Computed values

Formula & Symmetry & System & expt. & Method & Computed smallest direct gap [eV] \\
\hline
CdSnO₂ & No. 129 & - & - & HSE06@PBE & 1.827 \\
Mg₂Zn₄SSe₅ & No. 156 & +0.8% biaxial strain in the (0001) plane & - & HSE06@PBE & 2.443 \\
wurtzite BP & - & - & BP (F-43m): smallest direct gap 4.25 eV (film, photo- and electroreflectance) & GW (G0W0 from PBE) & 3.584 \\
ordered W₀.₅Mo₀.₅Te₂ & No. 187 & - & - & rev-vdW-DF2 & 0.923 \\
Nb₂O₅ & No. 139 & - & Nb2O5 (orthorhombic, Pbam): band gap 3.5 eV & PBE & 1.038 \\
GeO₂ & No. 155 & - & GeO2 (rutile, P42/mnm): band gap 4.68 eV (10 K, optical absorption) & HSEsol & 4.989 \\
Al4GeSiS10 & Pmn21 & - & - & HSE06@PBE & 3.094 \\
GeSb2Se2Te2 & - & sheet & - & PBE & 0.636 \\
W4S5Se3 & Pm & Pm order with 35% unlike pairs & - & GW (G0W0 from PBE) & 1.543 \\
Au₂BiScO₄ & No. 164 & - & - & HSE06 & 2.905 \\
AuCu₂I₃ & No. 156 & - & - & GLLB-SC & 1.398 \\
CuSbOSe & No. 160 & at 4 GPa & - & PBEsol & 1.076 \\